TiTa2Nb3N6 (space group No. 156)
functional: r2SCAN+D3(BJ)
electronic density of states near the Fermi level (within about 0.4 eV): 0.279 states/eV per atom

HgMnPd (space group No. 129)
functional: rMS-RPBEl
remark: not the ground state
magnetization M: 1.15 μB per atom

Cr3Si-type Nb3Rh, uniaxially strained by -1% along [110]
functional: DFT-r2SCAN
mass density: 9.322 g cm⁻³
mean nearest-neighbour distance: 2.641 Å
minimum first-shell coordination distance d_min of Nb: 2.568 Å
first-shell Nb bond distance (max.): 3.163 Å
average transverse strain: 0.336 %

Hf2V2C3N (space group No. 47), same cell size and shape as Hf2Ta2C3N
functional: DFT-PBEsol
electronic density of states near the Fermi level (within about 0.2 eV): 0.424 states/eV per atom

zinc blende MnN
functional: PBEsol+DMFT
computed E_gap: 0.00 eV

LaScF6 (space group No. 225)
functional: SevenNet-l3i5 (machine-learned potential)
remark: without LO-TO splitting
highest Γ-point phonon frequency: 597 cm^-1

chalcopyrite MgSiP2 (space group No. 122), same cell size and shape as CdSiP2
functional: DFT-PBEsol
minimum optical phonon frequency ω_min at the Γ point (imaginary modes negative): 113.1 cm^-1

Si3CSn2 (space group No. 44), (100) biaxial strain, ε = -0.75%
functional: SCAN
electronic density of states near the Fermi level (within about 0.2 eV): 0.107 states/eV per atom

Mo2B3 (space group No. 44)
functional: DFT-PBEsol
atomic volume: 9.5 Å³ per atom

GeSi3 (space group Cc)
functional: GFN1-xTB (tight binding)
atomic volume: 20.8 Å³ per atom

BaIrF6 (space group No. 166), (11-20) biaxial strain, ε = +1.5%
functional: AM05+SOC
remark: doubtful: the run may have ended in a false, metastable or unconverged electronic or spin state
electronic density of states near the Fermi level (within about 0.2 eV): 0.703 states/eV per atom
maximum local spin moment: 0.001 Bohr magnetons

Ir5Rh (space group No. 123)
functional: DFT-r2SCAN
ρ_ab (phonon-limited, 300 K): 5.376 μΩ-cm
phonon-limited resistivity along the c axis at 300 K: 6.154 μΩ-cm
λ_e-ph: 0.418
average distance an electron travels between collisions at 300 K: 7.896 nm

VW2 (space group No. 164)
functional: DFT-r2SCAN
product of resistivity and electron mean free path in the ab plane: 9.497 10⁻¹⁶ Ω m²
ρλ figure of merit for c-axis transport: 8.404 10⁻¹⁶ Ω m²

Ta5Mo (space group No. 123)
functional: WC
computed E_gap: 0.00 eV

CaTiZnGa (space group No. 216), same cell size and shape as CaScZnGa
functional: r2SCAN+SOC
electronic density of states near the Fermi level (within about 0.2 eV): 0.709 states/eV per atom
maximum local spin moment: 1.109 Bohr magnetons
largest single-atom μ_orb (magnitude): 0.023 Bohr magnetons

Na4ZnAsP (space group No. 160)
functional: DFT-PBEsol
v_L (polycrystal): 4.037 km/s
shear sound speed (polycrystalline): 2.199 km/s
θ_D^el: 247.9 K

GaIn2BP4 (space group Amm2)
functional: DFT (LDA)
E_f: -0.09 eV/atom

Hf2GaC (space group No. 166), uniaxially strained by +1.5% along [11-20]
functional: SevenNet-l3i5 (machine-learned potential)
atomic volume: 16.5 Å³ per atom

Li2TlSbO4 (space group No. 121), same cell size and shape as Li2TlAsO4
functional: DFT-HSE06
computed E_gap: 2.39 eV

AlB2-type ScB2
functional: r2SCAN+D3(BJ)-ATM
atomic volume: 10.0 Å³ per atom
expt.: volume 10.08 Å³/atom (diffraction)

MgZnGeSeS3 (space group No. 1)
functional: DFT-r2SCAN
atomic volume: 22.6 Å³ per atom

ordered Hf0.5Ti1.5NbN3 (space group No. 149)
functional: DFT-HSE06
electronic density of states near the Fermi level (within about 0.4 eV): 0.403 states/eV per atom

Ta2Mo (space group No. 164)
functional: DFT-HSE06
B_0: 231 GPa

AlB2P3 (space group No. 156), 7.5 GPa
functional: DFT-r2SCAN
atomic volume: 13.6 Å³ per atom

Rb2PtS2 (space group No. 71), same cell size and shape as K2PtS2
functional: HSE12s+SOC
computed E_gap: 2.64 eV

stannite-type Cu2ZnGeSe4, (001) biaxial strain, ε = +2%
functional: HISS
atomic volume: 22.1 Å³ per atom
expt.: unstrained Cu2ZnGeSe4 (I-42m): volume 21.73 Å³/atom (diffraction)

Pb2MnO2Cl2 (space group No. 139)
functional: PBEsol+DMFT
computed E_gap: 0.65 eV

ZrTaC2 (space group No. 164)
functional: DFT-HSE06
computed E_gap: 0.00 eV

In3BP3Sb (space group No. 38)
functional: DFT-PBEsol
CBM effective mass: 0.06 m0

BeSn4SSe4 (space group No. 160), same cell size and shape as BeZn4SSe4
functional: DFT-PBEsol
computed E_gap: 0.00 eV

ordered Cs1.5Rb0.5N3Br (space group No. 75)
functional: DFT-PBEsol
remark: without LO-TO splitting
highest Γ-point phonon frequency: 2094 cm^-1

Mg4SnSe2Te3 (space group No. 160)
functional: DFT-r2SCAN
remark: without LO-TO splitting
highest Γ-point phonon frequency: 291 cm^-1